{"compound": "hexagonal Mn₃Pt", "space_group": "P6₃/mmc, No. 194", "method": "PET-OMat-S (machine-learned potential)", "volume [Å³ per atom]": 12.1, "measured": "Mn3Pt (Pm-3m): volume 14.08 Å³/atom (diffraction)"}
{"compound": "TaMoN", "space_group": "P4/nmm", "system": "(100) surface, 6.2 Å film", "method": "DFT (LDA)", "electronic density of states near the Fermi level (within about 0.2 eV) [states/eV per atom]": 0.698}
{"compound": "WZ AlAs", "method": "DFT (PBE)", "remark": "doubtful: it includes the strain energy of another functional's geometry", "ΔHf [eV per atom]": -0.48, "measured": "AlAs (zincblende, F-43m): formation enthalpy -116.3 kJ/mol (300 K)"}
{"compound": "rhombohedral KInS₂", "space_group": "R3̄m, No. 166", "system": "neutral antisite In on the K sublattice (In_K), 28-atom cell", "method": "PBE0@PBE", "calculated widest gap in the density of states around EF [eV]": 2.802, "calculated E_gap (HOMO-LUMO) [eV]": 2.802}